First-principles data

According to GGA-PBEsol, LaAg4Ba [F-43m, No. 216] (at the lattice parameters of BaMg4La) (remark: doubtful) has an average nearest-neighbour interatomic distance of 3.273 Å. At the r²SCAN+rVV10 level, ordered HgS0.5Se0.5 [Cm, No. 8] (under biaxial strain of +2.4% in the (001) plane) shows a V/N of 27.8 Å3/atom. According to optB86b-vdW+U, NiRbP3O9 [R3, No. 146] (at the lattice parameters of KNiP3O9) has a magnetization M of 0.14 μB/atom. At the CHGNet 0.3.0 (machine-learned potential) level, Al3As2PO12 [C2, No. 5] (-0.8% strain applied along the [001] axis) shows a V/N of 14.7 Å3/atom. According to GFN1-xTB (tight binding), beta-Si3N4 [P63/m] (+2% uniaxial strain along [1-100]) has a calculated band gap E_g of 4.71 eV. As measured, unstrained Si3N4 (γ, spinel, Fd-3m) has a band gap of 5.05 eV (direct). According to GGA-PBE, Zn2YLaCs2Te6 [C2/m, No. 12] (-1% strain applied along the [001] axis) has a directionally averaged hole effective mass (harmonic mean) of 0.421 m_0, a total energy per atom referenced to zero strain of 0.593 meV atom⁻¹ and an axial stress under uniaxial loading (tensile positive) of -0.486 GPa. At the PET-OMAD-S (machine-learned potential) level, ordered Ta0.5Nb0.5P [Pmm2, No. 25] (Pmm2-ordered, unlike-pair fraction 38%) shows a V/N of 15.5 Å3/atom. At the Buckingham (force field) level, titanium dioxide [Fd-3m, No. 227] (under biaxial strain of -0.75% in the (110) plane) shows a total energy per atom referenced to zero strain of 0.616 meV atom⁻¹ and an average in-plane normal stress (+ tensile, − compressive) of -0.507 GPa. According to PET-OMat-S+D3(BJ) (machine-learned potential), Zr2HfS5Se [P3m1, No. 156] (under +2.25% shear between [1-100] and [11-20]) has a total energy per atom referenced to zero strain of 1.724 meV atom⁻¹ and a tangential stress of 1.125 GPa. At the RPBE level, pyrophanite (MnTiO3) [R-3] (remark: doubtful) shows an electron band mass of 2.63 m_0. According to MACE-MPA-0 (machine-learned potential), β-Zr [Im-3m] has a V/N of 23.3 Å3/atom. Experiment gives it a volume of 23.72 Å³/atom (diffraction). At the PET-MAD-S 1.6 (machine-learned potential) level, ZnCd2Te3 [Imm2, No. 44] (-3% biaxial strain parallel to (010), zero out-of-plane strain) shows a total energy per atom referenced to zero strain of 18.34 meV atom⁻¹ and an average in-plane normal stress (+ tensile, − compressive) of -3.177 GPa. According to GGA-PBEsol, InB2N2Sb [Cm, No. 8] has a heat of formation of 0.11 eV per atom. According to rigid-ion Morse (force field), rutile-type zirconium dioxide [P42/mnm, No. 136] (under biaxial strain of +1.2% in the (100) plane) has a total energy per atom referenced to zero strain of 3.576 meV atom⁻¹ and an average in-plane normal stress (+ tensile, − compressive) of 3.715 GPa. At the rev-vdW-DF2 level, gallium nitride [P63/mmc, No. 194] shows a heat of formation of -0.18 eV per atom. In experiments on GaN (P63mc), the formation enthalpy is -160 kJ/mol (298 K, thermochemical tables). At the LDA level, Hf5TaC4Si2 [P-3m1, No. 164] shows a heat of formation of -0.91 eV per atom.